First-principles data

hexagonal diamond silicon was studied in CHGNet 0.3.0 (machine-learned potential), where its second-order elastic constant C44 equals 46.73 GPa, its VRH Poisson's ratio equals 0.266, its estimated Vickers hardness (empirical correlation) equals 7.079 GPa, its speed of sound (longitudinal, polycrystalline) equals 8.006 km/s, its vt (polycrystal) equals 4.520 km/s and its Debye temperature ΘD from the average sound velocity equals 548.5 K. When Si (Fd-3m) is measured, the microindentation hardness is 1150 kgf/mm². When Si (cubic, Fd-3m) is measured, the Poisson's ratio is 0.28. When Si (diamond structure, Fd-3m) is measured, the longitudinal speed of sound is 8.433 km/s. When Si (diamond, Fd-3m) is measured, the transverse speed of sound is 5.845 km/s (298 K). When Si (phase not stated) is measured, the Debye temperature is 645 K (low-temperature value). Within LDA, V2Mn (space group I4/mmm) is found to have a D(E) averaged from about 0.2 eV below to about 0.2 eV above EF of 0.470 states/eV per atom and a Fermi-surface average of vF of 5.520 10⁵ m/s. Within HSE06, ZrAu2Al (space group Fm-3m, No. 225) (remark: doubtful) is found to have a Fermi-surface average of vF of 9.378 10⁵ m/s. ilmenite-type ZnGeO3 (space group R-3) (-0.75% biaxial strain in the (11-20) plane) was studied in HSE06, where its calculated smallest direct gap equals 4.604 eV and its median energy of optical excitations equals 12.29 eV. LiAgB2S4 (space group I-4) (+2.25% shear strain between [110] and [001]) was studied in GLLB-SC, where its me* equals 0.46 mₑ. Within MS-PBEl, Ta3P4 (space group Immm, No. 71) is found to have an enthalpy of formation of -0.60 eV atom⁻¹. Within MACE-MPA-0 (machine-learned potential), Hf2V3Mo2 (space group R-3m, No. 166) is found to have a G_VRH of 28.80 GPa, an isotropic Young's modulus in the Voigt–Reuss–Hill (VRH) scheme of 81.15 GPa, a second-order elastic constant C11 of 200.1 GPa, a second-order elastic constant C12 of 140.8 GPa, a second-order elastic constant C13 of 117.5 GPa and a second-order elastic constant C33 of 191.2 GPa. Zr4GeC2Se (space group P-6m2, No. 187) was studied in r2SCAN+rVV10, where its volume per atom equals 16.4 Å^3/atom. Within GGA-PBEsol, ordered Cd0.4Hg0.6S (space group R3m, No. 160) (+1.2% uniaxial strain along [1-100]) is found to have a volume per atom of 25.3 Å^3/atom. Within WC, Ir2Co3Rh (space group Pmm2) is found to have a magnetization M of 0.82 Bohr magnetons per atom. LiScTaCoCu2Al3 (space group Pm) was studied in BEEF-vdW, where its enthalpy of formation equals -0.22 eV atom⁻¹. Within PET-OMat-S+D3(BJ) (machine-learned potential), C8H8Fe2N8O4S2 (space group P-1, No. 2) (at 0.5 GPa) (remark: doubtful: a label or description may not fit the structure that was computed) is found to have a lowest zone-center optical phonon frequency (negative if imaginary) of 48.62 cm-1. orthorhombic perovskite potassium niobate (at 2.5 GPa) was studied in vdW-DF2 (remark: doubtful), where its hole effective mass (harmonic mean over directions) equals 1.681 mₑ. Within WC, BiInF6 (space group P3, No. 143) (remark: doubtful: it includes the strain energy of another functional's geometry) is found to have an enthalpy of formation of -2.54 eV atom⁻¹. Within GGA-PBEsol, NaHg2GaS4 (space group P1, No. 1) is found to have a density of 5.327 g/cm³, an avg. NN distance rNN of 2.378 Å, a unit cell dimension a of 6.913 Å, a length of lattice vector b of 7.001 Å and a cell length c of 8.389 Å. palladium (-1.5% biaxial strain in the (111) plane) was studied in PET-MAD-S 1.6 (machine-learned potential), where its volume per atom equals 14.7 Å^3/atom. In the lab, unstrained Pd (Fm-3m) shows a volume of 14.75 Å³/atom (diffraction).